Crystal	Symmetry	System	Functional	Remark	Result	experimental value
Al₂InN₃	Imm2	-	r2SCAN meta-GGA	-	a 3.211 Å; b-axis lattice constant 9.716 Å; unit-cell parameter c 4.579 Å; density 4.901 g cm⁻³; average distance from each atom to its closest neighbor 1.927 Å; shortest bond length from In to its first coordination sphere 2.137 Å	-
In₂MgS₄	P4̄2m	on the lattice of MgIn2Se4	DFT (PBEsol)	without LO-TO splitting	highest optical phonon frequency at Γ 296 cm^-1	-
Mg₃BN₃	P6₃/mmc	+3% uniaxial strain along [1-100]	r2SCAN meta-GGA	-	a 3.603 Å; unit-cell parameter c 15.94 Å; density 2.383 g cm⁻³; average distance from each atom to its closest neighbor 1.739 Å; shortest bond length from N to its first coordination sphere 1.340 Å; distance from N to its farthest first-shell neighbor 2.064 Å	Mg3BN3 (hexagonal, Mg3BN3(I), low-pressure phase, P63/mmc): density = 2.4 g/cm³ (calculated from lattice parameters); unstrained Mg3BN3 (P63/mmc): a = 3.545, c = 16.035 Å (diffraction)
InLiP	P3̄m1	-	DFT (PBEsol)	doubtful	static dielectric constant ε0 16.0	-
CoVO3	Cmcm	-	r2SCAN meta-GGA	-	density 3.782 g cm⁻³; average distance from each atom to its closest neighbor 1.821 Å; a 5.312 Å; b-axis lattice constant 9.955 Å; unit-cell parameter c 5.243 Å; average Co-site bond length (first coordination sphere) 1.902 Å	-
Ga₂InScN₄	I4̄	-	GW (G0W0 from HSE06)	-	theoretical smallest direct gap 3.323 eV	-
GaZr₅	Cmmm	-	HSE06 hybrid DFT	-	mean atomic volume 21.5 Å^3/atom	-
HfRb₂Cl₆	R3̄	-	DFT (PBEsol)	-	static dielectric constant ε0 8.7	-
MnTi₃Co₄	Im3̄m	-	r2SCAN+rVV10	-	DOS within ~0.2 eV of EF 0.584 states/eV per atom; electron spin polarization in an energy window around EF 75.81 %; maximum local spin moment 3.466 μ_B	-
Mg2SeTe	I-42d	-	r2SCAN meta-GGA	-	Γ-point frequency of the computational cell's topmost phonon branch 304.5 cm^-1	-
rock-salt BaO	Fm-3m	at 0.5 GPa	HSE06 hybrid DFT	-	theoretical bandgap 3.26 eV	BaO (Fm-3m) at ambient pressure: band gap = 4.2 eV (single crystal)
Al₄ZnTi₅	P4/mmm	-	DFT (PBEsol)	-	compression modulus 121 GPa	-